DFT results

Compound  Symmetry  Case  Method  Remark  Result  experiment
InSc5N6  P2/m, No. 10  -  DFT-PBEsol  -  calculated energy band gap 0.45 eV  -
ordered Ta0.5Nb0.5SSe  -  2D slab, uniaxial ε = +2% along the shortest lattice translation  DFT-PBE  -  DOS near E_F (about ±0.2 eV) 0.515 states/eV per atom  -
MoNb  Pm-3m, No. 221  -  DFT-PBEsol  -  mean atomic volume 16.3 Å3/atom  -
ordered Ga0.5In0.5N  P3m1, No. 156  -  DFT-PBEsol  -  mean atomic volume 13.4 Å3/atom  -
H2ZnSO5  P-1, No. 2  under biaxial strain of -1.2% in the (100) plane  PBEsol+D3(BJ)  doubtful: the differences between the cells may be largely numerical noise or rounding  directional harmonic mean hole mass ⟨1/m_h*⟩⁻¹ 2.071 m_e  -
Ni3Pt3RuMn  P4mm, No. 99  under biaxial strain of +2% in the (001) plane  DFT-PBE  -  unit-cell parameter a 3.913 Å; cell parameter along the c axis 7.165 Å; density 13.89 g/cm3; average nearest-neighbor distance ⟨d_NN⟩ 2.587 Å; shortest center-to-vertex distance in the Ru coordination polyhedron 2.588 Å; maximum distance from Ru to its first-shell neighbors 2.809 Å  -
perovskite-type NbRbO3  Amm2, No. 38  -  LAK  -  mean atomic volume 14.4 Å3/atom  volume 13.63 Å³/atom (300 K, diffraction)
NiO  F-43m, No. 216  using the ZnO cell parameters  DFT-PBEsol  -  bulk modulus B 100 GPa  unstrained NiO (NaCl type, Fm-3m): bulk modulus 196 GPa
In6LaLi  P4/mmm, No. 123  -  DFT (LDA)  -  DOS near E_F (about ±0.2 eV) 0.503 states/eV per atom  -
β-BiI  -  under biaxial strain of +3.6% in the (100) plane  DFT-r2SCAN  -  directional harmonic mean hole mass ⟨1/m_h*⟩⁻¹ 0.355 m_e  -
TcReB4  C2/m, No. 12  under biaxial strain of -1.5% in the (001) plane  DFT-PBEsol  -  unit-cell parameter a 15.46 Å; unit-cell edge length b 2.841 Å; cell parameter along the c axis 5.020 Å; density 10.37 g/cm3; average nearest-neighbor distance ⟨d_NN⟩ 1.929 Å; shortest center-to-vertex distance in the Re coordination polyhedron 2.196 Å  -
MnCdTe2  Cm, No. 8  under biaxial strain of -1.5% in the (001) plane  PBEsol0  doubtful: the step to a band edge, which was taken from another method's bands, may not hold here  calculated energy band gap 2.83 eV  unstrained MnCdTe2 (alloy, F-43m): band gap 2.2 eV (293 K, optical absorption edge)
ordered Cd0.5Zn0.5Sc2O4  F-43m, No. 216  using the CdZnIn4O8 cell parameters  DFT-PBEsol  doubtful  directional harmonic mean hole mass ⟨1/m_h*⟩⁻¹ 0.904 m_e  -
ordered PbS0.25Se0.25Te0.5  C2/m, No. 12  +0.75% [100] uniaxial strain  DFT (LDA)  -  maximum distance from S to its first-shell neighbors 2.965 Å; average lateral strain -0.256 %  -
alpha-quartz SiO2  P3221  at 3 GPa  DFT-PBEsol  -  calculated minimum vertical band gap 6.131 eV  SiO2 (P42/mnm) at ambient pressure: optical gap 8.75 eV (single crystal, 290 K, optical absorption threshold)
Ti3CaSr2O9  P4/mmm, No. 123  at p = 1.5 GPa  DFT-PBEsol  -  m_e* 0.53 m_e  -